DFT results

## Cu6CoNi (P-6m2)
SCAN results
remark: doubtful: it includes the strain energy of another functional's geometry
heat of formation: 0.0 eV/atom

## Ta5MoSi2 (P-4m2)
DFT-LDA results
remark: doubtful: it includes the strain energy of another functional's geometry
heat of formation: -0.3 eV/atom

## AlAsS4 (I-4)
GGA-PBEsol results
heat of formation: -0.4 eV/atom

## Fe5CoPt4 (Cmmm)
r²SCAN results
remark: doubtful: it includes the strain energy of another functional's geometry
heat of formation: -0.3 eV/atom

## Sr2Fe2BiSbN (Cm)
GGA-PBEsol results
heat of formation: -0.5 eV/atom

## MnCo4Pd (P2/m)
r²SCAN results
heat of formation: 0.0 eV/atom

## BeCu2SiS4 (Ama2)
PET-OMAD-S (machine-learned potential) results
heat of formation: -0.6 eV/atom

## SrCu2O2 (I41/amd)
GGA-PBEsol results
heat of formation: -1.4 eV/atom

## Ti2Co3Ir (R-3m)
SCAN results
remark: doubtful: it includes the strain energy of another functional's geometry
heat of formation: -0.4 eV/atom

## NaLiTiTeO6 (R3)
GGA-PBEsol results
heat of formation: -2.1 eV/atom

## Mo2CrRhN (P4/mmm)
GGA-PBEsol results
heat of formation: -0.3 eV/atom

## Hf4Cr3C2N5 (R3m)
r²SCAN results
heat of formation: -1.2 eV/atom

## PdS2Br6 (P-1)
r2SCAN+D3(BJ) results
heat of formation: -0.4 eV/atom

## Mn5Rh (P4/mmm)
GGA-PBEsol results
heat of formation: 0.1 eV/atom

## MgMoO4 (I41/a)
r²SCAN results
heat of formation: -2.5 eV/atom
measured: MgMoO4 (C2/m): formation enthalpy -1400 kJ/mol, or -2.419 eV/atom (298 K, Kubaschewski's thermochemical tables)

## Ta6AlGaP (P-6)
HSE results
heat of formation: -0.5 eV/atom

## Rb3NbTe4 (I-43m)
r²SCAN results
heat of formation: -1.0 eV/atom

## NiAgCu6 (P2/m)
GGA-PBEsol results
heat of formation: 0.1 eV/atom

## Ag2O (Imma)
GGA-PBEsol results
heat of formation: 0.0 eV/atom
measured: Ag2O (Pn-3m): formation enthalpy -31.1 kJ/mol (298.15 K)

## HfZrV2N4 (P3m1)
mBEEF results
remark: doubtful: it includes the strain energy of another functional's geometry
heat of formation: -1.0 eV/atom

## Mg3CdBeSeTe4 (Cm)
MACE-MPA-0 (machine-learned potential) results
heat of formation: -0.7 eV/atom

## MnCo4Al5 (P4/mmm)
r²SCAN results
remark: doubtful: it includes the strain energy of another functional's geometry
heat of formation: -0.5 eV/atom

## MnFe2PdCo2 (P4mm)
MACE-MPA-0 (machine-learned potential) results
heat of formation: 0.0 eV/atom

## CaPtGe2 (R-3m)
r²SCAN results
heat of formation: -0.7 eV/atom

## Cr6PdGa (Pm-3)
AM05 results
remark: doubtful: it includes the strain energy of another functional's geometry
heat of formation: 0.0 eV/atom

## WMoPAs3 (Cm)
HSE results
heat of formation: -0.3 eV/atom

## WNi4 (I4/m)
rev-vdW-DF2 results
remark: doubtful: it includes the strain energy of another functional's geometry
heat of formation: -0.1 eV/atom

## LiCu2TaSeS3 (C2)
HSE results
heat of formation: -0.9 eV/atom

## Sr2NiO3Cl (P4/nmm)
r2SCAN+rVV10 results
heat of formation: -2.4 eV/atom

## Zr2HgAl (P4/mmm)
HSE results
remark: doubtful: it includes the strain energy of another functional's geometry
heat of formation: -0.4 eV/atom

## Ag3In5 (Cm)
r²SCAN results
heat of formation: 0.0 eV/atom

## Sc6Pd2Ga3Sn (I4mm)
HSE results
heat of formation: -0.8 eV/atom